Computed values

Compound  Symmetry  System  Theory  Remark  Result  experiment
ThCr2Si2-type LuIr2Si2  I4/mmm  -  SCAN  -  V/N 15.6 A^3/atom  -
Cu6ZnBi  Pmm2, No. 25  +2% (010) biaxial strain  SevenNet-l3i5 (machine-learned potential)  -  strain energy per atom 3.578 meV/atom; average in-plane stress (σ_xx + σ_yy)/2 (tensile > 0) 1.930 GPa  -
ordered Si0.125Ge0.875  Pmm2, No. 25  +1% (100) biaxial strain  PBE  -  maximum first-shell Ge–neighbour separation r_max 2.519 Å; strain perpendicular to the (100) plane -0.503 %  -
BaPbTi2O6  R3m  -  PBE  -  heat of formation -2.70 eV per atom  -
Mo4SSe7  Pm  +2.4% uniaxial strain along [100]  PET-MAD-S 1.6+D3(BJ) (machine-learned potential)  -  strain energy per atom 5.792 meV/atom; applied uniaxial stress (σ > 0 for tension) 3.773 GPa  -
rutile SnO2  P42/mnm  +0.8% biaxial strain in the (001) plane  HSE06@PBE  -  theoretical energy gap 2.64 eV  unstrained SnO2 (tetragonal, P42/mnm): band gap 3.6 eV
ordered MoSe1.75Te0.25  Pm, No. 6  -  PBE+SOC  -  theoretical energy gap 0.68 eV  -
YTaBr7Cl  P1, No. 1  +2.4% (100) biaxial strain  PBE+D3(BJ)  doubtful  orientationally averaged effective hole mass (harmonic average) 1.617 m_e  -
NbZr2O6  P-3m1  -  MACE-MPA-0 (machine-learned potential)  -  single-crystal elastic constant C44 148.6 GPa; Poisson's ratio (Hill) 0.344; aggregate compressional wave velocity V_P 7.688 km s⁻¹; transverse sound velocity v_t of the polycrystalline aggregate 3.749 km s⁻¹; θ_D from the mean sound velocity 561.8 K  -
AlVAs2Br2  I-4m2  +3% biaxial strain in the (001) plane  PBE  doubtful  N(E) within ~0.2 eV of E_F 1.104 states/eV per atom  -
ordered Al0.5Ga0.5As  P3m1, No. 156  -  PBEsol  -  theoretical energy gap 0.70 eV  -
rock-salt YTe  Fm-3m  -  PET-OMat-S (machine-learned potential)  -  V/N 29.3 A^3/atom  volume 28.30 Å³/atom (diffraction)